Calculated properties

LDA gives PbSnO3 [R3c] (remark: this method missed its lab check) a calculated band gap of 1.72 eV. As measured, PbSnO3 (Fd-3m) has a band gap of 2.8 eV (powder, UV-vis diffuse reflectance).

HSE06-D3(BJ)//r2SCAN+rVV10 predicts that the reaction Cu* + 2 Cl* + 2 CO(g) → Cu vacancy + CuCl2(CO)2(g) at a top Cu atom (originally bonded to 4 Cl) on CuCl2(001) (1.67 nm² cell) (remark: not checked against measurements; a lower magnetic state may exist; its electronic state is in doubt) has an overall reaction energy per atom removed of 2.74 eV.

r²SCAN predicts that an O atom (bonded to 2 In and 2 Zn; 3.02 Å from the defect) at an O vacancy (charge +2; the missing O was bonded to 1 Ga and 2 Zn; nearest metals Zn at 2.1 Å, Zn at 3.1 Å, Zn at 3.3 Å, Zn at 3.4 Å and In at 3.4 Å) in InGaZnO₄ (amorphous, low density, 5.24 g/cm³) (remark: such values missed their lab check; a learned potential made the glass; includes a lasting rearrangement of the glass; the sign means little, as η is near 1) has a quadrupole coupling C_Q of ¹⁷O of -2.43 MHz and a field-gradient asymmetry η of 0.99.

DD-r2SCAN predicts that the Sc_Si defect in low quartz (SiO₂) (spin-polarized, total moment 1 μB at charge state 0 and 0 μB at charge state -1) (remark: from an extrapolated curve; such barriers missed their lab check, and real ones can be far lower) has a classical capture barrier from the configuration-coordinate curves (hole capture at charge -1) of 0.63 eV.

rev-vdW-DF2 predicts that cyclo[CCH(O)CH2CH2CCHCH2CH2] adsorbed on Ir(111) has a shortest bond from adsorbate O to surface Ir of 1.97 Å, a shortest bond from adsorbate C to surface Ir of 2.08 Å, a shortest bond from adsorbate H to surface Ir of 1.93 Å, a O-C bond length within the adsorbate of 1.41 Å, a longest C-C bond length within the adsorbate of 1.55 Å and a C-H bond length within the adsorbate of 1.15 Å.

r2SCAN on r2SCAN+rVV10 geometries predicts that a surface Zr atom (bonded to 6 O, and to O of the adsorbate; 1.7 Å below the adsorbate-free surface's top heavy atom) beside reacted acetic acid (split into C2H3O2 (on Zr) and H (on O)) on hydroxylated monoclinic ZrO₂ (1̄11) facet with 4.5 μ-OH groups per nm² (adsorption density 0.75 nm⁻²) (remark: other products may be lower) has a Bader charge of Zr (ground state) of 2.66 e and a Bader charge of Zr (with the core hole, counting its charge) of 2.71 e.

r²SCAN gives the Wᵢ defect in rutile TiO₂ (remark: the guest may have taken a host atom's site; this charge state isn't settled) a Bader charge of the W atom (defect charge +6) of 3.20 e and a Bader charge of the W atom (defect charge +4) of 2.83 e.

rev-vdW-DF2 gives the elementary step CH₄* + * → CH₃* + H* on Mo(321) (remark: not checked against measurements) a reaction energy (each species adsorbed separately) of -0.89 eV.

r²SCAN predicts that TlTe [I4/mcm] (remark: without dispersion, so weakly bound layers or chains may lie too far apart) has a lattice constant a of 13.174 Å and a lattice constant c of 6.207 Å. Experimentally, TlTe (I4/mcm) has a = 12.95, c = 6.175 Å (body-centred tetragonal).

transition-state theory on rev-vdW-DF2//r2SCAN+rVV10 gives the reaction RuO4 → RuO3* + O* at a full inhibitor layer of pyridine (bound by pyridine → C5H4N* + ½ H2; 4.5 per nm²), less one molecule per cell, on clean TiN(100) (A = 1.78 nm², P = 10 Pa) (remark: not checked against measurements; its electronic state is in doubt; with estimated vibrations) a Arrhenius activation energy of the reaction from the adsorbed state (250 °C) of 0.45 eV, a log10 of the rate constant of the reaction from the adsorbed state in s⁻¹ (250 °C) of 8.9, a log10 of the reverse rate constant in s⁻¹ (250 °C) of 10.0 and a log10 of the forward rate per site in s⁻¹, ignoring the reverse reaction (250 °C) of 4.3.

ωB97M-V//ωB97X-D3(BJ) predicts that gas-phase PH₃⁺ formation via e⁻ + AuCl(PH₃) → AuCl + PH₃⁺ + 2e⁻ (remark: not checked against measurements) has a thermochemical threshold energy at 0 K of 12.11 eV.

CCSD(T) with measured sublimation enthalpies and rev-vdW-DF2's formation energy of the solid gives the reaction 3 Rh(Me-amd)(CO)2(g) + 4 SiH4(g) → Rh3Si4(s) + 9/4 HMe-amd(g) + 3/4 CH3NCCH2(g) + 3/4 HCN(g) + 6 CO(g) + 8 H2(g) (HMe-amd: N,N'-dimethylacetamidine, Me-amd: N,N'-dimethylacetamidinate) a reaction enthalpy at 298 K of -3.05 eV.

ωB97M-V/SMD//B3LYP-D4 predicts that the first transition state in the aqueous cleavage of the Si-O bond of Si(OH)3-OSi(OH)3 (a cluster model of SiO2) by HF with H3PO4 (3 further explicit waters, etchant at 1 mol/L, its parts already together, associative path; at this point: Si-F forms and H transfer) has a Si-O Wiberg bond order (bond to the leaving group) of 0.68, an intrinsic atomic orbital charge on the central Si of 1.93 e, an intrinsic atomic orbital charge on the leaving O of -1.01 e and a Si-F Wiberg bond order (forming bond) of 0.21.

PBEsol ΔSCF on r2SCAN+rVV10 geometries gives a Ti atom (bonded to 4 Br, and to N of the surface) of intact adsorbed TiBr4 on β-Si3N4(0001) with 6.0 NH2 and 6.0 NH per nm² (coverage 0.67 per nm²) (remark: its lab check passed, but had no case like this; its calibration, in a metal, may not carry over; less sure, as electrons probably drifted into a level that the hole pulls down; less sure for a transition metal in a compound) a core-level Ti 2p3/2 binding energy (from the vacuum level of the adsorbate-free surface, calibrated to one measured line) of 460.81 eV.

r2SCAN+rVV10 gives wurtzite-type AlN with calcium substituted on 4.17% and tantalum on 2.08% of the cation sites (no applied stress, one SQS realization with cell contents Al₄₅Ca₂TaN₄₈) an effective coordination number of N of 3.9 and a mean bond length of N of 1.898 Å.

r2SCAN+rVV10 gives initially clean Cu(110) after adsorption of 11.2 H atoms per nm² (surface area of 0.72 nm² per cell) a mean Bader charge before the modification (surface Cu bonded to 2 H of the added atoms) of 0.00 e, a mean Bader charge after the modification (surface Cu bonded to 2 H of the added atoms) of 0.25 e, a mean length of the intact back bonds to Cu before the modification (surface Cu bonded to 2 H of the added atoms) of 2.474 Å and a mean length of the intact back bonds to Cu after the modification (surface Cu bonded to 2 H of the added atoms) of 2.519 Å.

r²SCAN gives hydrogen at the Σ3 (112)[11̄0] symmetric tilt grain boundary in fcc rhodium (most energetically favourable interstice, solute density of one atom per 0.71 nm²) (remark: this method missed its lab check) a segregation energy from an interstitial site in bulk Rh (negative if bound) of -0.29 eV.

PBE0-D3(BJ)/SMD//B3LYP-D4 predicts that the aqueous cleavage of the Si-O bond of Si(CH3)3-OSiH3 (a cluster model of a low-k organosilicate) by HO2⁻ (keeping its O-O bond) (associative pathway, 3 additional explicit waters, etchant concentration 1 mol/L) (remark: this method missed its lab check) has a Gibbs energy of the reactant complex relative to the separated reactants (25 °C) of 21.7 kJ/mol, a Gibbs energy of the first transition state relative to the separated reactants (Si-O forms, 25 °C) of 61.9 kJ/mol, a Gibbs energy of the intermediate relative to the separated reactants (adduct, 25 °C) of 59.8 kJ/mol, a Gibbs energy of the second transition state relative to the separated reactants (Si-O breaks, 25 °C) of 68.5 kJ/mol and a Gibbs energy of the product complex relative to the separated reactants (25 °C) of 14.4 kJ/mol.

PBEsol + Landauer transport predicts that the fcc Ir(111)/Os₂Al₃-type Ru₂Al₃(110) interface (bottom-to-top order, 15:3 surface-cell match, maximum strain 2.1%, 25° twist between close-packed rows of successive crystals) (remark: the same calculation in r2SCAN missed its lab check on sharp joins of pure metals; an idealized interface) has a specific resistance of 1.98 fΩ m², a mean electron reflection probability (incident from the lower Ir) of 83.9 %, a mean electron reflection probability (incident from the upper Ru2Al3) of 39.7 % and a Landauer conductance per area of 0.3122 ×10¹⁵ S/m².

r²SCAN gives the cubic NbC (100) surface [No. 225] (15.7 Å slab model cleaved across an interlayer gap of 2.24 Å, relaxed with (1×1) periodicity, each face ending in Nb and C atoms) a work function of 3.64 eV. As measured, NbC (Fm-3m) has a work function of 3.8 eV.

r2SCAN-D4//ωB97X-D3(BJ) predicts that the gas-phase dissociative ionization e⁻ + SiMe3(NC4H8) → SiMe2(NC4H8)⁺ + CH3 + 2 e⁻ (ligand: pyrrolidino) (remark: not checked against measurements) has a thermochemical threshold energy at 0 K of 8.91 eV.

HSE06 on r2SCAN geometries gives an H atom (of a hydroxyl; nearest O at 1.010 and 1.62 Å; its O has Ga at 1.88 Å (which has 4 O), Zn at 2.05 Å (5 O), Zn at 2.24 Å (5 O)) at interstitial H (charge +1; as a hydroxyl; nearest metals Zn at 2.3 Å, Ga at 2.4 Å, Ga at 2.7 Å, Zn at 2.8 Å and Zn at 3.2 Å) in amorphous In-Ga-Zn-O (In:Ga:Zn = 1:1:4) (remark: such values missed their lab check, which had only other elements; a learned potential made the glass; includes a lasting rearrangement of the glass) a quadrupole coupling C_Q of ²H of 0.174 MHz and a field-gradient asymmetry η of 0.10.

B2GP-PLYP-D3(BJ)//ωB97X-D3(BJ) predicts that the gas-phase dissociative electron attachment e⁻ + c-C4F7 → c-C4F6 + F⁻ (parent molecule: heptafluorocyclobutyl radical) (remark: not checked against measurements) has a thermochemical threshold energy at 0 K of -1.18 eV.

r2SCAN+rVV10 predicts that the reaction O-H* + GaMe3 → O-GaMe2* + CH4 (first ligand exchange) on hydroxylated monoclinic HfO2(001), with 7.6 bridging OH per nm² (in-plane supercell area of 1.06 nm²) has a highest occupied level of the slab (after the step, with any gaseous product gone, relative to vacuum) of -6.42 eV, a lowest unoccupied level of the slab (after the step, with any gaseous product gone, relative to vacuum) of -2.03 eV and a change in the cell's outward dipole (after the step, with any gaseous product gone, from the surface before the step) of 0.17 e Å.